Simulation summary

LDA run on Sc7Mg (P-6m2), +2.4% biaxial strain in the (0001) plane, other dimensions held finished: density of states within about 0.2 eV of the Fermi energy = 1.941 states/eV per atom, strain energy = 10.69 meV per atom, mean in-plane stress (negative in compression) = 3.129 GPa
LDA run on InGaAsBi (Pmm2), on the lattice of InGaAsSb (remark: doubtful) finished: density of states within about 0.2 eV of the Fermi energy = 0.046 states/eV per atom
PBE run on Sc2HfMg (Pmm2), at 8 GPa finished: density of states within about 0.2 eV of the Fermi energy = 1.280 states/eV per atom
PBEsol run on Ir3Co (Pmmm) finished: density of states within about 0.2 eV of the Fermi energy = 1.081 states/eV per atom, spin polarization P close to the Fermi level = -4.70 %, largest on-site spin moment = 1.146 μB
RPBE run on rock-salt hafnium(IV) carbide (Fm-3m), -3% biaxial strain in the (001) plane finished: density of states within about 0.2 eV of the Fermi energy = 0.141 states/eV per atom, strain energy = 44.24 meV per atom, mean in-plane stress (negative in compression) = -19.61 GPa
LDA run on Ni (nickel) (Im-3m) finished: density of states within about 0.2 eV of the Fermi energy = 1.746 states/eV per atom, mean Fermi speed = 2.681 10⁵ m/s, spin polarization P close to the Fermi level = -46.03 %, largest on-site spin moment = 0.479 μB, total energy with respect to the face-centered cubic phase = 109.7 meV per atom; vs experiment: Ni (Fm-3m): ordered moment 0.62 μB (for Ni, neutron scattering)
LDA run on Ni3Pt (Pmmm) finished: density of states within about 0.2 eV of the Fermi energy = 1.678 states/eV per atom, spin polarization P close to the Fermi level = -62.56 %, largest on-site spin moment = 0.669 μB
vdW-DF-C09 run on ScInAsI (P-6m2), at 3 GPa finished: density of states within about 0.2 eV of the Fermi energy = 0.506 states/eV per atom
PBE run on RuHfSr2O6 (P4/mmm) finished: density of states within about 0.2 eV of the Fermi energy = 0.468 states/eV per atom, largest on-site spin moment = 0.000 μB
PBE run on ordered Hf0.5Ti0.5Ge (Cmmm), on the lattice of HfTiSi2 finished: density of states within about 0.2 eV of the Fermi energy = 0.439 states/eV per atom, mean Fermi speed = 4.124 10⁵ m/s
LDA run on RuPtNi2Si4 (Pm), -1.5% uniaxial strain along [100] finished: density of states within about 0.2 eV of the Fermi energy = 0.403 states/eV per atom
LDA run on Nb2CN (R-3m), +3.6% biaxial strain in the (0001) plane, other dimensions held finished: density of states within about 0.2 eV of the Fermi energy = 0.476 states/eV per atom, strain energy = 59.79 meV per atom, mean in-plane stress (negative in compression) = 23.50 GPa